Calculated properties

PBE run on Cd2SSe (P4/mmm, tetragonal) finished: elastic constant C44 = 29.41 GPa
LDA run on GeBiSbS4 (R3m, rhombohedral) finished: lowest optical phonon at the zone centre (negative if imaginary) = 48.19 cm⁻¹
r2SCAN run on Tl3GeF7 (P4/mbm, tetragonal), +0.8% biaxial strain in the (001) plane finished: volume = 17.2 Å³/atom
SevenNet-0 (machine-learned potential) run on MoWN2 (P3m1, trigonal) finished: lowest optical phonon at the zone centre (negative if imaginary) = -80.58 cm⁻¹
PET-OMat-S (machine-learned potential) run on NiPdFe6 (P4/mmm, tetragonal) (remark: doubtful: it relaxed to a cell whose proportions differ from the given one's by over 8%) finished: shear modulus (Hill average) = 41.57 GPa, Young's modulus (Hill average) = 113.8 GPa, elastic constant C11 = 203.4 GPa, elastic constant C12 = 82.28 GPa, elastic constant C13 = 147.3 GPa, elastic constant C33 = 170.0 GPa
PBEsol run on PtRuS4 (Cmmm, orthorhombic) finished: density = 6.711 g/cm³, mean distance to the nearest neighbour = 2.316 Å, lattice constant a = 7.496 Å, lattice constant b = 7.551 Å, lattice constant c = 3.710 Å, mean distance from the Pt site to its 6 nearest neighbours = 2.359 Å
mBJ run on Pb2SeTe (P-4m2, tetragonal) finished: theoretical smallest direct gap = 1.458 eV; vs measured: PbSe0.5Te0.5 (alloy, Fm-3m): band gap 0.3 eV (300 K, optical gap)
PBE run on rhodochrosite (manganese carbonate) (R-3c, rhombohedral), -1.5% biaxial strain in the (10-10) plane, other dimensions held finished: mean electron mass = 1.51 m_e
r2SCAN run on Bi2SSeTe, freestanding sheet, +1.5% biaxial strain in its plane (remark: doubtful) finished: electron affinity = 4.79 eV
EDIP (force field) run on 4H-silicon carbide, +0.8% biaxial strain in the (11-20) plane finished: volume = 10.5 Å³/atom; vs measured: unstrained SiC (R3m): volume 10.34 Å³/atom (diffraction)
PBEsol run on hcp copper (P6_3/mmc, hexagonal), +2% biaxial strain in the (11-20) plane (remark: without LO-TO splitting) finished: top optical phonon = 239 cm-1
LDA run on AlB3As4 (P-43m, cubic), -3% biaxial strain in the (001) plane finished: theoretical smallest direct gap = 0.679 eV
PBE run on ZnCdSe2 (R3m, rhombohedral) finished: volume = 26.7 Å³/atom
BLYP run on NiCo3Ge4 (R3, rhombohedral) finished: volume = 14.0 Å³/atom
PET-OMat-S (machine-learned potential) run on HgMgO2 (P3m1, trigonal) finished: lowest optical phonon at the zone centre (negative if imaginary) = 58.73 cm⁻¹
HSE06 run on ScGe2SbTe5 (P3m1, trigonal), -2% biaxial strain in the (0001) plane finished: theoretical smallest direct gap = 0.652 eV
LDA run on SnCu2Ag (Pmm2, orthorhombic), -2.25% uniaxial strain along [001] finished: density of states within about 0.2 eV of the Fermi level = 0.267 states/eV per atom, energy relative to the unstrained cell = 1.507 meV/atom, uniaxial stress, positive in tension = -1.536 GPa
HSE06@PBE run on Ge3Si13 (Cm), -0.8% biaxial strain in the (001) plane finished: theoretical smallest direct gap = 1.536 eV
r2SCAN run on Nb2O5 (niobium pentoxide) (Pmmn, orthorhombic) finished: mean electron mass = 0.66 m_e; vs measured: Nb2O5 (α): electron mass 4 m_e (oxygen-deficient, n-type, Seebeck effect)
r2SCAN+rVV10 run on rock salt lanthanum monotelluride, +1.5% biaxial strain in the (110) plane finished: density of states within about 0.2 eV of the Fermi level = 0.692 states/eV per atom, mean Fermi velocity = 6.493 10⁵ m/s
LDA run on MoSSe (P6_3mc, hexagonal) finished: volume = 18.0 Å³/atom
PET-OMAD-S (machine-learned potential) run on GeSe (germanium selenide), freestanding sheet finished: lowest optical phonon at the zone centre (negative if imaginary) = 73.23 cm⁻¹
PBEsol run on Ni3Cr (R-3m, rhombohedral), -3.6% biaxial strain in the (0001) plane, other dimensions held finished: net moment = 0.25 μB/atom
PBEsol run on Hg3CoO4 (Cm, monoclinic) finished: energy of formation = -0.38 eV/atom